{"formula": "NiLaO₂", "sg": "#123", "case": "[001] axis strained uniaxially by +1.6%", "xc": "DFT (LDA)", "electronic density of states near the Fermi level (within about 0.2 eV) [states/eV per atom]": 0.326, "mean Fermi speed [10⁵ m/s]": 4.721, "spin polarization around the Fermi energy [%]": -9.35, "largest on-site spin moment [Bohr magnetons]": 0.116}
{"formula": "Al₅CuPt₄", "sg": "#123", "xc": "rSCAN", "electronic density of states near the Fermi level (within about 0.2 eV) [states/eV per atom]": 0.268}
{"formula": "Zn₂PtGe", "sg": "#194", "case": "-3% equibiaxial strain in (0001)", "xc": "MGGAC", "electronic density of states near the Fermi level (within about 0.2 eV) [states/eV per atom]": 0.227}
{"formula": "PdLaSi₂", "sg": "#63", "xc": "DFT-HSE06", "remark": "doubtful: the k-mesh, or the interpolation on it, may be too coarse", "electronic density of states near the Fermi level (within about 0.2 eV) [states/eV per atom]": 0.336}
{"formula": "Mn2Mo2Cr3Ru", "sg": "Pmmm", "xc": "DFT-PBEsol", "remark": "doubtful", "electronic density of states near the Fermi level (within about 0.2 eV) [states/eV per atom]": 1.049, "spin polarization around the Fermi energy [%]": 45.72, "polycrystalline shear modulus in the Voigt-Reuss-Hill approximation [GPa]": 107.0, "E_VRH [GPa]": 272.7, "largest on-site spin moment [Bohr magnetons]": 2.823, "Poisson's ratio from the Hill-averaged bulk and shear moduli": 0.274}
{"formula": "Pb4SiC5", "sg": "R3m", "xc": "rev-vdW-DF2", "electronic density of states near the Fermi level (within about 0.2 eV) [states/eV per atom]": 0.365}
{"formula": "GaCoRuTa", "sg": "#216", "case": "under biaxial strain of +2% in the (111) plane, other dimensions fixed", "xc": "DFT-r2SCAN", "electronic density of states near the Fermi level (within about 0.2 eV) [states/eV per atom]": 0.339, "mean Fermi speed [10⁵ m/s]": 3.835, "spin polarization around the Fermi energy [%]": 95.07, "largest on-site spin moment [Bohr magnetons]": 1.214, "orbital moment m_orb of the most strongly magnetic element [Bohr magnetons]": 0.049, "strain energy per atom [meV atom⁻¹]": 17.67}
{"formula": "Ir₃Te₄", "sg": "#166", "case": "+1.6% equibiaxial strain in (11-20)", "xc": "BLYP", "electronic density of states near the Fermi level (within about 0.2 eV) [states/eV per atom]": 0.949}
{"formula": "L10 PtCo", "case": "[100], [001] shear strain component = +3.38%", "xc": "SOGGA", "electronic density of states near the Fermi level (within about 0.2 eV) [states/eV per atom]": 1.091, "mean Fermi speed [10⁵ m/s]": 3.867, "spin polarization around the Fermi energy [%]": -60.47, "largest on-site spin moment [Bohr magnetons]": 1.797, "strain energy per atom [meV atom⁻¹]": 7.344, "σ_shear [GPa]": 5.434, "lab value": "PtCo (P4/mmm): ordered moment = 1.7 μB (for Co, on a powder)"}
{"formula": "Mn₂BaNP", "sg": "#63", "case": "at p = 2.5 GPa", "xc": "DFT-PBEsol", "remark": "not the ground state", "electronic density of states near the Fermi level (within about 0.2 eV) [states/eV per atom]": 0.755, "spin polarization around the Fermi energy [%]": -25.34, "largest on-site spin moment [Bohr magnetons]": 1.191}
{"formula": "beta1-Cu3Al", "sg": "Fm-3m", "xc": "SCAN+rVV10", "electronic density of states near the Fermi level (within about 0.2 eV) [states/eV per atom]": 0.251, "mean Fermi speed [10⁵ m/s]": 12.29}
{"formula": "Ir₂FeMo", "sg": "#123", "case": "[001] axis strained uniaxially by -1.2%", "xc": "DFT-PBEsol", "electronic density of states near the Fermi level (within about 0.2 eV) [states/eV per atom]": 0.768, "mean Fermi speed [10⁵ m/s]": 3.991, "strain energy per atom [meV atom⁻¹]": 2.674, "σ_uniaxial (tensile > 0) [GPa]": -5.204}